DFT results

Within HISS, CH4N2O in P21212 is found to have a calculated minimum direct band gap of 7.818 eV and a hole conductivity effective mass (directional harmonic mean) of 2.817 m0. HgZn4S2Te3 in R3m (+1% biaxial strain in the (0001) plane) was studied in HSE06, where its calculated minimum direct band gap equals 0.348 eV. alpha-As2Te3 in No. 12 (+3% uniaxial deformation along [001]) was studied in HSE06+D3(BJ), where its calculated minimum direct band gap equals 0.895 eV. As measured, unstrained As2Te3 (alpha, monoclinic, C2/m) has a band gap of 0.46 eV. GaAl3B2N6 in P3m1 (at 5 GPa) was studied in HSE06@PBE, where its calculated minimum direct band gap equals 5.182 eV. Within TASK, MgBeHg4S6 in No. 8 is found to have a calculated minimum direct band gap of 1.826 eV. Within HSE06+D3(BJ), C14H16Cl2N2O6 in No. 2 (+2.4% equibiaxial strain in (100)) is found to have a calculated minimum direct band gap of 2.451 eV. Ag2ZnGeS2Se2 in Fmm2 was studied in GW (G0W0@r2SCAN), where its calculated minimum direct band gap equals 1.102 eV. Within r2SCANh, CH3Cl3Sn in No. 62 (shear strain of +2.4% between the [001] and [010] directions) is found to have a calculated minimum direct band gap of 5.032 eV.